First-principles data

We ran DFT (PBEsol) on SrAl2Ga2 (space group P-3m1) and found that its calculated energy gap is 0.00 eV.
In experiments on unstrained CdS (wurtzite, zincblende), the hole mass is 0.8 m_e (300 K). When zinc-blende CdS (space group F-43m) (+1.2% biaxial strain in the (001) plane) is calculated with DFT (PBEsol), the directionally averaged hole effective mass (harmonic mean) is 0.270 m0 and the average in-plane stress (σ_xx + σ_yy)/2 (tensile > 0) is 0.554 GPa.
In experiments on PtRb2S2 (Immm), the volume is 26.33 Å³/atom (diffraction). We ran DFT (PBEsol) on PtRb₂S₂ (space group #71) and found that its cell volume per atom is 25.6 Å^3/atom.
In experiments on unstrained CdTe (zincblende, F-43m), the band gap is 1.43 eV (298 K). When CdTe (cadmium telluride) (-2% axial strain in the [111] direction) is calculated with GW (G0W0@PBE), the calculated energy gap is 1.32 eV.
We ran mBJ on Al₂InP₂As (space group #119) and found that its directionally averaged hole effective mass (harmonic mean) is 0.344 m0.
In the lab, GaP (F-43m) shows a thermal conductivity of 0.8 W/(cm K) (zincblende, 300 K). We ran PET-MAD-S 1.6 (machine-learned potential) on GaP (gallium phosphide) and found that its κ_l,avg (300 K) is 98.31 W/mK and its isotropic average of the lattice thermal conductivity tensor at 300 K in the absence of isotopic disorder is 107.6 W/mK.
When LiBSiO4 (space group I-4) is calculated with GLLB-SC, the calculated energy gap is 10.61 eV.
We ran GFN1-xTB (tight binding) on zinc blende aluminum phosphide (space group #216) ([001]–[110] shear strain: +1.5%) and found that its strain energy per atom is 0.726 meV atom⁻¹ and its tangential stress is 0.721 GPa.
We ran r2SCAN meta-GGA on Ag (silver) (at 1.5 GPa) (remark: doubtful) and found that its electronic DOS in a window of about ±0.2 eV centered on the Fermi energy is 0.255 states/eV per atom.
As measured, V (Im-3m) has a bulk modulus of 161.9 GPa (298 K). We ran DFT (PBEsol) on body-centered cubic vanadium and found that its B_0 is 199 GPa.
When CuLi₂Sb (space group #216) (-2% axial strain in the [111] direction) is calculated with DFT (PBEsol), the electron effective mass m* is 0.48 m0.
In the lab, unstrained SnO2 (P42/mnm) shows an electron mass of 0.3 m_e (density-of-states). We ran PBEsol+SOC on rutile tin dioxide (-0.5% (001) biaxial strain) and found that its electron effective mass m* is 0.18 m0.
Measurements on unstrained MgO (rock-salt, Fm-3m) find a band gap of 7.8 eV (approximate). When MgO (magnesium oxide) (-1.5% (001) biaxial strain) is calculated with GW (G0W0@PBE), the calculated direct band gap is 7.361 eV.
When GeSiC₂ (space group #187) (-2% axial strain in the [11̄00] direction) is calculated with PBE+D3(BJ), the B_0 is 95 GPa.
When InGaN₂ (space group #122) is calculated with DFT (PBEsol), the isotropic aggregate V_S is 3.369 km s⁻¹ and the θ_D from the mean sound velocity is 472.9 K.
When Al₃NiPtRh (space group #99) is calculated with SevenNet-l3i5 (machine-learned potential), the B_0 is 183 GPa.